formula  space group  theory  mean density of states in a window of roughly ±0.2 eV centred on EF [states/eV per atom]  average band velocity magnitude at EF [10⁵ m/s]  G_VRH [GPa]  aggregate Young's modulus Y (VRH) [GPa]  second-order elastic constant C11 [GPa]  second-order elastic constant C12 [GPa]  observed
Mo  Im-3m  GGA-PBEsol  0.622  8.048  128.8  335.2  497.8  171.6  shear modulus = 122 GPa (298 K), Young's modulus = 330 GPa (annealed), C11 = 460 GPa (bcc, single crystal, 298 K), C12 = 163 GPa (body-centered cubic, quoted earlier experiment)